monoclinic ordered Mg$_{0.375}$Zn$_{0.625}$S$_{0.625}$Se$_{0.375}$ [Pm], substitutional In on the Zn site (In$_\text{Zn}$) (site 4 of 5), 1 in 10; r2SCAN+D3(BJ); computed maximum gap around the Fermi energy: 1.728 eV; computed HOMO-LUMO energy gap ΔE$_{HL}$: 0.000 eV
triclinic Nb$_{2}$S$_{9}$ [P-1]; HSE06+D3(BJ); computed maximum gap around the Fermi energy: 2.068 eV; computed HOMO-LUMO energy gap ΔE$_{HL}$: 2.068 eV
orthorhombic ordered Cs$_{0.5}$Li$_{0.5}$CuBr$_{2}$ [I222], neutral Cs self-interstitial (Cs$_\text{i}$), 32-atom cell; r2SCAN meta-GGA; computed maximum gap around the Fermi energy: 2.435 eV; computed HOMO-LUMO energy gap ΔE$_{HL}$: 0.000 eV
monoclinic AlGa$_{4}$InSb$_{6}$ [Pm]; r2SCAN meta-GGA; computed maximum gap around the Fermi energy: 0.375 eV; computed HOMO-LUMO energy gap ΔE$_{HL}$: 0.375 eV
Pb7Se5Te2 [C2/m]; r2SCAN+rVV10; computed maximum gap around the Fermi energy: 0.593 eV; computed HOMO-LUMO energy gap ΔE$_{HL}$: 0.593 eV
monoclinic Mg$_{3}$S$_{4}$Se$_{2}$Zn$_{3}$ [Cm]; r2SCAN0; computed maximum gap around the Fermi energy: 4.396 eV; computed HOMO-LUMO energy gap ΔE$_{HL}$: 4.396 eV
tetragonal K$_{2}$O$_{7}$SrTa$_{2}$ [I4/mmm]; HSE06 hybrid DFT; computed maximum gap around the Fermi energy: 3.534 eV; computed HOMO-LUMO energy gap ΔE$_{HL}$: 3.534 eV [observed: optical gap 3.8 eV (roughly, at an unstated temperature, by diffuse reflectance, on a powder)]
titania(B); DD-r2SCANH; computed maximum gap around the Fermi energy: 4.880 eV; computed HOMO-LUMO energy gap ΔE$_{HL}$: 4.880 eV [observed: band gap 3.0 eV (TiO2 (B), n-type)]
MgSnPAs [I212121]; DFT-LDA; computed maximum gap around the Fermi energy: 0.770 eV; computed HOMO-LUMO energy gap ΔE$_{HL}$: 0.770 eV
triclinic ordered In$_{0.2}$Ga$_{0.2}$Al$_{0.6}$P [P1]; DFT-LDA; computed maximum gap around the Fermi energy: 1.290 eV; computed HOMO-LUMO energy gap ΔE$_{HL}$: 1.290 eV
ReS₄Zr, neutral rhenium vacancy in a sheet, 36-site supercell; HSE06 hybrid DFT; computed maximum gap around the Fermi energy: 0.282 eV; computed HOMO-LUMO energy gap ΔE$_{HL}$: 0.000 eV
tetragonal CuSeTl [P4/nmm], neutral Se vacancy (V$_\text{Se}$), 24-atom cell; HSE06 hybrid DFT; computed maximum gap around the Fermi energy: 0.599 eV; computed HOMO-LUMO energy gap ΔE$_{HL}$: 0.599 eV [observed: CuSeTl (P4/nmm): band gap 0.56 eV (polycrystal, doped, Arrhenius fit of Hall carrier density)]